## TiSiO₄ in C2, (010) in-plane biaxial strain of +1%
GGA-PBEsol results
volume: 15 Å³/atom

## Cs2ClBr in P4/mmm, +3.6% biaxial strain in the (001) plane
r²SCAN results
volume: 40 Å³/atom

## Ba₂RuMnBi₄ in I4̄m2, (001) in-plane biaxial strain of +1.5%
GGA-PBE results
remark: doubtful
volume: 32 Å³/atom

## ordered Ge₀.₁₂₅Si₀.₈₇₅ in P4̄3m, (001) in-plane biaxial strain of -2.25%
PET-OMat-S (machine-learned potential) results
volume: 20 Å³/atom

## MnZn in Pm3̄m
CHGNet 0.3.0 (machine-learned potential) results
volume: 14 Å³/atom
observed: volume = 14.47 Å³/atom (diffraction)

## Fe₄Co₂PtNi in Amm2, uniaxial strain ∥ [100]: -3.6%
PET-OMat-S (machine-learned potential) results
remark: doubtful: it relaxed to a cell whose proportions differ from the given one's by over 8%
volume: 12 Å³/atom

## Fe₂PtPd in I4/mmm
EAM (force field) results
volume: 13 Å³/atom

## YLuAl₂O₆ in I4̄2m
MACE-MPA-0 (machine-learned potential) results
volume: 10 Å³/atom

## Rb5AgTe3 in P-62m, at 4 GPa
MACE-MPA-0 (machine-learned potential) results
volume: 37 Å³/atom

## Cu₂NiSn in Pm, uniaxial strain ∥ [100]: +1%
GGA-PBE results
volume: 14 Å³/atom
observed: unstrained Cu2NiSn (Fm-3m): volume = 13.26 Å³/atom (diffraction)

## Ag₂CuSn in P6̄m2, at 4 gigapascals
PET-MAD-S 1.6 (machine-learned potential) results
volume: 17 Å³/atom

## ordered Sn₀.₅Ge₂.₅Pb₂ in I4̄
PET-OMAD-S (machine-learned potential) results
volume: 31 Å³/atom

## Sr₂ZrSnO₆ in I4/m
rigid-ion Morse (force field) results
volume: 14 Å³/atom

## Li2CoCl4 in Cmmm, +1% uniaxial strain along [010]
SevenNet-l3i5 (machine-learned potential) results
volume: 19 Å³/atom

## TiTa₂NbC₄ in Cm, (010) in-plane biaxial strain of -3%
GGA-PBE results
volume: 11 Å³/atom

## Ta₅NbC₆ in Pmmm
PET-MAD-S 1.6 (machine-learned potential) results
volume: 11 Å³/atom